Simulation summary

Task: estimate the r2SCAN result for Cs₃InSn₄ (space group Cmcm).
Answer: atomic volume 49.2 Å³ per atom

Task: estimate the r2SCAN+rVV10 result for BaBe₄PdN₄ (space group P4/mcc).
Answer: formation energy per atom -0.76 eV atom⁻¹

Q: What does r2SCAN+rVV10 give for BiHgO₂I (space group P4mm)?
A: The atomic volume is 23.2 Å³ per atom.

Task: estimate the r2SCAN linear response, Monte Carlo result for MnCoSi (space group P4/nmm) (transition: Néel).
Answer: AFM transition temperature T_N from linear-response Jij 786 K
Experimentally, MnCoSi (TiNiSi type, Pnma) has a Néel temperature of 380 K (approximate).

Q: What does HSE06 give for CuAsF₆ (copper(I) hexafluoroarsenate) (space group R-3m)?
A: The calculated direct gap Eg^dir is 3.20 eV.

Q: What does optB86b-vdW give for P2OSI6 (space group P1)?
A: The formation energy per atom is -0.23 eV atom⁻¹.

Q: What does r2SCAN+rVV10 give for AlP₃O₉ (aluminum metaphosphate) (space group P2₁/c)?
A: The lowest zone-center optical phonon frequency is 52 cm^-1 and the highest zone-centre vibrational frequency including the LO shift is 1369 cm^-1.

Task: estimate the r2SCAN+rVV10 result for Sr₃GaN₃ (space group P6₃/m).
Answer: density 4.69 g/cm³ and cohesive energy of the solid 4.18 eV atom⁻¹
In experiments on it, the density is 4.616 g/cm³ (hexagonal, 235 K, X-ray density).

Task: estimate the r2SCAN result for U₂Fe₃Si₅ (space group Ibam).
Answer: maximum local magnetic moment 2.06 Bohr magnetons, Js 0.00 T and unsigned degree of spin polarisation at EF 0.0 %

Task: estimate the r2SCAN+rVV10 result for K₂Na₂PdH₄ (space group Cmcm).
Answer: formation energy per atom -0.27 eV atom⁻¹

Task: estimate the r2SCANh result for nordenskiöldine (CaSn(BO₃)₂).
Answer: atomic volume 10.9 Å³ per atom
When it is measured, the volume is 10.96 Å³/atom (diffraction).

Q: What does r2SCAN+U give for Ba2NiUO6 (space group Fm-3m)?
A: The elastic shear modulus is 59 GPa and the Young modulus is 153 GPa.

Q: What does r2SCAN+rVV10 give for La₂Pd₂Pb (space group P4/mbm)?
A: The magnetization M is 0.00 μ_B/atom.

Q: What does r2SCAN with independent particles and HSE06's gap, at 589 nm give for Ca2HgTeO6 (space group P-1) (gap: HSE06, wavelength: 589, thickness: 500)?
A: The refractive index n at 589 nm (below the direct band gap) is 2.04 and the refractive-index anisotropy Δn at 589 nm (when below the direct energy gap) is 0.126.

Task: estimate the r2SCAN result for LiCrTe₂ (space group Pnnm).
Answer: calculated bandgap 0.00 eV

Task: estimate the r2SCAN result for W₃Al₄Ge₂ (space group C2).
Answer: atomic volume 15.0 Å³ per atom